Calculated properties

## C2Cl4N3P (Cmcm, #63)
HSE06+D3 results
a-axis lattice constant: 7.288 angstrom
lattice parameter b: 12.87 angstrom
lattice parameter c: 8.765 angstrom
volumetric mass density: 1.929 g/cc
avg. NN distance r_NN: 1.553 angstrom
minimum first-shell distance around C: 1.306 angstrom

## D019 MoCo3 (P6_3/mmc, #194), (0001) plane strained biaxially by +0.5%
DFT (PBEsol) results
a-axis lattice constant: 5.065 angstrom
lattice parameter c: 4.017 angstrom
volumetric mass density: 10.15 g/cc
avg. NN distance r_NN: 2.471 angstrom
minimum first-shell distance around Mo: 2.510 angstrom
longest Mo bond length in the first coordination shell: 2.533 angstrom
experiment: unstrained MoCo3 (Ni3Sn type, P63/mmc): a = 5.13 Å

## V2Ir3Zn (P4/mmm, #123), pressurized to 1.5 GPa
r2SCAN meta-GGA results
a-axis lattice constant: 2.806 angstrom
lattice parameter c: 10.42 angstrom
volumetric mass density: 15.06 g/cc
avg. NN distance r_NN: 2.601 angstrom
minimum first-shell distance around Ir: 2.565 angstrom
longest Ir bond length in the first coordination shell: 2.806 angstrom

## Zr2N2Te (P-3m1, #164), uniaxial strain ε = -0.75% along [11-20]
r2SCAN meta-GGA results
a-axis lattice constant: 3.700 angstrom
lattice parameter c: 7.101 angstrom
volumetric mass density: 6.703 g/cc
avg. NN distance r_NN: 2.353 angstrom
minimum first-shell distance around Zr: 2.164 angstrom
longest Zr bond length in the first coordination shell: 2.173 angstrom

## ordered Y2Si2.5Ge0.5 (C2/m, #12), uniaxial strain ε = -0.5% along [001]
r2SCAN meta-GGA results
a-axis lattice constant: 7.249 angstrom
lattice parameter b: 8.460 angstrom
lattice parameter c: 7.190 angstrom
volumetric mass density: 4.669 g/cc
avg. NN distance r_NN: 2.679 angstrom
minimum first-shell distance around Si: 2.400 angstrom

## W4Se5S3 (Cm), -1.5% uniaxial strain along [010]
r2SCAN+D3(BJ) results
a-axis lattice constant: 26.39 angstrom
lattice parameter b: 3.201 angstrom
lattice parameter c: 5.636 angstrom
volumetric mass density: 8.739 g/cc
avg. NN distance r_NN: 2.451 angstrom
minimum first-shell distance around S: 2.400 angstrom

## SrNiCuSi (R3m, #160)
r2SCAN meta-GGA results
a-axis lattice constant: 4.059 angstrom
lattice parameter c: 15.92 angstrom
volumetric mass density: 5.220 g/cc
avg. NN distance r_NN: 2.525 angstrom

## BeZnPb2As4 (Fmm2, #42)
r2SCAN meta-GGA results
a-axis lattice constant: 8.340 angstrom
lattice parameter b: 8.346 angstrom
lattice parameter c: 11.53 angstrom
volumetric mass density: 6.528 g/cc
avg. NN distance r_NN: 2.418 angstrom

## palmierite-type Ba3Nb2O8, (0001) plane strained biaxially by +0.5%
r2SCAN meta-GGA results
a-axis lattice constant: 6.090 angstrom
lattice parameter c: 21.28 angstrom
volumetric mass density: 5.290 g/cc
avg. NN distance r_NN: 2.030 angstrom
minimum first-shell distance around Ba: 2.564 angstrom
longest Ba bond length in the first coordination shell: 2.784 angstrom
experiment: unstrained Ba3Nb2O8 (R-3m): a = 6.048, c = 21.289 Å (diffraction)

## WMo2Te6 (C2/m, #12), (001) plane strained biaxially by +1.2%
r2SCAN+rVV10 results
a-axis lattice constant: 14.85 angstrom
lattice parameter b: 3.554 angstrom
lattice parameter c: 10.69 angstrom
volumetric mass density: 8.007 g/cc
avg. NN distance r_NN: 2.682 angstrom
minimum first-shell distance around Mo: 2.591 angstrom

## CsGeBiBr6 (P312, #149)
DFT (PBEsol) results
a-axis lattice constant: 7.252 angstrom
lattice parameter c: 8.040 angstrom
volumetric mass density: 4.054 g/cc
avg. NN distance r_NN: 2.890 angstrom

## ScRh4In3 (Pmmm), -1.5% uniaxial strain along [010]
r2SCAN meta-GGA results
a-axis lattice constant: 3.391 angstrom
lattice parameter b: 4.360 angstrom
lattice parameter c: 8.881 angstrom
volumetric mass density: 10.13 g/cc
avg. NN distance r_NN: 2.762 angstrom
minimum first-shell distance around Rh: 2.762 angstrom